Benchmark for CaFe2As2 (I4/mmm)

### Debye temperature
| source | value | notes |
|---|---|---|
| r2SCAN | 263 K | calculated |
| lab | 267 K | single crystal, calorimetric, relaxation calorimetry |

### Magnon bandwidth
| source | value | notes |
|---|---|---|
| r2SCAN | 376 meV | calculated |
| lab | 200 meV | highest magnon energy, roughly, in the slightly orthorhombic low-temperature phase, at 10 K, by inelastic neutron scattering, on co-aligned single crystals |

### Plasma energy
| source | value | notes |
|---|---|---|
| r2SCAN | 1.33 eV | calculated |
| lab | 1.86 eV | single crystal, in the basal plane, 300 K, ab-plane reflectance |

### Néel temperature
| source | value | notes |
|---|---|---|
| r2SCAN | 247 K | calculated |
| lab | 169 K | where the structure also becomes orthorhombic, by magnetic susceptibility and specific heat, on a single crystal |
| lab | 170 K | - |
| lab | 168 K | ThCr2Si2 type, single crystal, first-order spin-density-wave transition combined with structural transition, specific heat |
| lab | 172.5 K | single crystal, on cooling, simultaneous with structural transition, neutron diffraction |